Computed values

Calculations on Ti2MoAl in P4/mmm with HSE12s yield a density of states N(E) averaged over approximately E_F ± 0.2 eV of 0.432 states/eV per atom and a ⟨v_F⟩ of 5.208 10⁵ m/s.

With DFT (r2SCAN), we obtain for AuBe5-type UNi5 (+4.5% biaxial strain in the (111) plane) a cell volume per atom of 13 Å³ per atom.

Calculations on Ce2TiO6 in P-3m1, trigonal with r2SCAN+rVV10 (remark: without LO-TO splitting) yield a top zone-centre optical mode of 608 cm^-1.

With DFT-PBEsol, we obtain for Ag2As2S7 in C2/m a density of states N(E) averaged over approximately E_F ± 0.4 eV of 0.615 states/eV per atom.

Calculations on Ca2NiO3F in P4/nmm, tetragonal with r2SCAN+rVV10 yield a density of states N(E) averaged over approximately E_F ± 0.4 eV of 0.165 states/eV per atom, a spin polarization ratio near the Fermi energy of 65.12 % and a largest single-site spin moment (m_max) of 0.831 μ_B.

With SCAN+rVV10, we obtain for LuVAsO in Pmma, orthorhombic (remark: doubtful: it includes the strain energy of another functional's geometry) a ΔE_f of -1.9 eV per atom.

With DFT (LDA), we obtain for Sr2OTe in P4/nmm (at 8 GPa) an energy at which optical absorption first reaches 10 per micrometre of 2.778 eV, a reflectance R at λ = 589 nm of 22.98 %, a real part of the complex refractive index at 589 nm of 2.828, an imaginary part of the refractive index at 589 nm of 0.183, a real part of the complex refractive index at 193 nm of 2.059 and an imaginary part of the refractive index at 193 nm of 1.934.

With r2SCAN+rVV10, we obtain for 2H-tungsten(IV) selenide (+3.38% shear strain between [11-20] and [1-100]) (remark: doubtful) an electron effective mass of 0.51 m_e.

With RPA@r2SCAN, we obtain for Cr2Os in Fd-3m, cubic a ΔE_f of 0.1 eV per atom.

With DFT (r2SCAN), we obtain for Au3VSSe3 in R3m an electron effective mass of 1.70 m_e.

Measurements on NpNi2 (Fd-3m) find a volume of 14.90 Å³/atom (diffraction). With HISS, we obtain for NpNi2 in Fd-3m, cubic a cell volume per atom of 15 Å³ per atom.

Calculations on Hf2Fe7 in C2/m, monoclinic with PBEsol+DMFT yield a largest persistent d-electron local moment in the paramagnet of 1.274 μ_B, a max. d-shell μ_inst of 2.133 μ_B and a m*/m_band of 2.546.

Calculations on technetium(VI) fluoride (TcF6) in R-3, rhombohedral (at 2 GPa) with v2-sregTM yield a calculated band gap E_g of 0.0 eV.

Calculations on Ti2CrCoPt2Al2 in Pmmm (+1.5% uniaxial strain along [100], other dimensions held) with DFT (r2SCAN) (remark: doubtful) yield a calculated band gap E_g of 0.0 eV.

Calculations on Mn3SO8 in P2, monoclinic with DFT (r2SCAN) (remark: not the ground state) yield a crystal density of 4.879 g cm⁻³, an average nearest-neighbour interatomic distance of 1.749 Å, a lattice parameter a of 4.401 Å, a lattice parameter b of 5.350 Å, a cell length c of 4.718 Å and a conventional unit-cell parameter β of 95.54 degrees.

With DFT (r2SCAN), we obtain for Mg4ZnSSe4 in P1, triclinic (-3% uniaxial strain along [001]) a calculated band gap E_g of 3.1 eV.

Calculations on C12O12Ru4S4 in I-43m, cubic (at 4.5 GPa) with DFT (LDA) yield a cell volume per atom of 13 Å³ per atom.

With DFT-PBEsol, we obtain for Ag2SnGeSi2P6 in P1, triclinic (P1 order with 50% unlike pairs) a ΔE_f of -0.1 eV per atom.

Experiment gives unstrained Fe3Ge (Pm-3m) an ordered moment of 2.2 μB (for Fe, by magnetisation measurements). With MS2, we obtain for Fe3Ge in Fm-3m (+1.5% uniaxial strain along [111]) a density of states N(E) averaged over approximately E_F ± 0.2 eV of 0.810 states/eV per atom, a ⟨v_F⟩ of 3.360 10⁵ m/s, a spin polarization ratio near the Fermi energy of -29.30 %, a largest single-site spin moment (m_max) of 2.423 μ_B, a strain energy of 2.094 meV atom⁻¹ and a uniaxial stress (tension positive) of 1.170 GPa.

Calculations on AlMo3 in Fm-3m, cubic with vdW-DF3-opt2 (remark: without LO-TO splitting) yield a top zone-centre optical mode of 326 cm^-1.

Calculations on Y2C3N6 in C2/m, monoclinic (-1% uniaxial strain along [010]) with DFT (r2SCAN) yield a calculated smallest valence-to-conduction band gap at the same k-point of 2.963 eV.

Calculations on V10MnCuSi4 in I-42m, tetragonal with DFT (r2SCAN) yield a cell volume per atom of 13 Å³ per atom.

Calculations on MnFe in P6mm, hexagonal with DFT (r2SCAN) yield a ΔE_f of 0.2 eV per atom.

With HSE12s, we obtain for Pb3Mg3Se2Te4 in Cm a calculated smallest valence-to-conduction band gap at the same k-point of 1.933 eV.